Calculated properties

Ti2Nb3Ru5 in C2/m, (100) surface, 6.5 Å film by HSE06 => computed E_gap 0.00 eV
LaAgCu₂F₈ in C2, no. 5 by PBEsol+U => computed largest spacing between adjacent energy levels near the Fermi level 2.891 eV, computed occupied-unoccupied gap 0.000 eV
NiHfP₂ in P4/nmm, no. 129, Co_Ni center, substituted fraction x = 1/8 by LDA => density of states within about 0.4 eV of the Fermi energy 0.490 states/eV per atom, near-E_F spin polarization -9.39 %, total magnetic moment per cell 1.487 μ_B, largest local magnetic moment (spin contribution) 0.680 μ_B
Ba5Cr5O14 in P-3m1 by LDA+U (remark: not the ground state) => largest local magnetic moment (spin contribution) 2.751 μ_B; vs experiment: ordered moment 1.4 μB (5-layer polytype, for Cr, 5 K, neutron powder diffraction)
LaNpAu4Ge4 in Cmmm by PBEsol => atomic volume 19.6 Å³ per atom
Ru6GaGe in P-6m2 by PBEsol (remark: doubtful: the average over energy may be far from the value at the Fermi level itself, and can even change the other way) => density of states within about 0.4 eV of the Fermi energy 1.310 states/eV per atom
Sr2Ga3Al in P-6m2, neutral Al vacancy, 24-atom cell, from the pure elements by MACE-MPA-0 (machine-learned potential) => energy of formation 1.22 eV
Sr₃Pd₄Bi₂Sb₂ in P3̄m1, no. 164, Pb_Bi center, substituted fraction x = 1/8 by HSE06 => density of states within about 0.4 eV of the Fermi energy 0.263 states/eV per atom
Mn₂Co₃Ni₃ in P4mm, no. 99 by PET-OMat-S (machine-learned potential) => incompressibility 111 GPa
Ag₃O₄ (silver(II,III) oxide), thin (010)-oriented layer, about 9 Å thick, with carbon in place of the outermost oxygen by PBEsol => electron work function 4.46 eV
Cu₂InAlTe₄(100) surface in I4̄2m, no. 121, t_film = 9.1 Å by optPBE-vdW => ionization energy 4.76 eV
RaSr₂F₆ in I4/mmm, no. 139, V_Ra⁰ center, supercell of 36 atoms by rMS-RPBEl => total magnetic moment per cell 2 μ_B, largest local magnetic moment (spin contribution) 0.168 μ_B
O3-cobalt dioxide, isolated sheet, number of layers: 2 by rVV10 => net spin moment 0.33 μ_B/atom
A15 V3Pt in Pm-3n, Bi substituting for V, 1 in 24 by HSE06 (remark: doubtful: the cell isn't fully relaxed) => density of states within about 0.4 eV of the Fermi energy 0.679 states/eV per atom
RbAgO₂ in C2/c, no. 15, P_O center, substituted fraction x = 1/16 by HSE06 => cell parameter a 6.996 Å, cell parameter along the b axis 9.443 Å, c 5.867 Å, average distance from the dopant site to its 2 nearest neighbors 2.281 Å, change in average atomic volume 3.256 %
WMo₂O₈, V_O⁰ center (2-fold site) in a sheet, supercell of 33 atoms by r²SCAN => density of states within about 0.4 eV of the Fermi energy 0.258 states/eV per atom